Computed values

KTaO$_{3}$ (potassium tantalate) (C2/m) by r²SCAN -> V/N 15.8 Å3/atom; vs experimental value: KTaO3 (Pm-3m): volume 12.69 Å³/atom (298 K, diffraction)
Si$_{2}$O$_{3}$(OH)$_{2}$ (Cmc2$_{1}$) by r2SCAN+rVV10 -> V/N 12.2 Å3/atom
Zr2IBr3 (Pm) by r2SCAN+rVV10 -> V/N 27.1 Å3/atom
LiWN$_{2}$ (P6$_{3}$/mmc), NSP calculation by r²SCAN -> V/N 9.6 Å3/atom
Rb$_{3}$Ag$_{3}$F$_{13}$ (P1) by r²SCAN -> V/N 17.9 Å3/atom
KCaO$_{3}$(O$_{2}$)$_{2}$ (C2) by r²SCAN -> V/N 15.2 Å3/atom
KCuS (Pnma) by r2SCAN+rVV10 -> V/N 28.6 Å3/atom
La$_{2}$Ni$_{5}$C$_{3}$ (P4/mbm) by r²SCAN -> V/N 13.8 Å3/atom; vs experimental value: volume 13.98 Å³/atom (diffraction)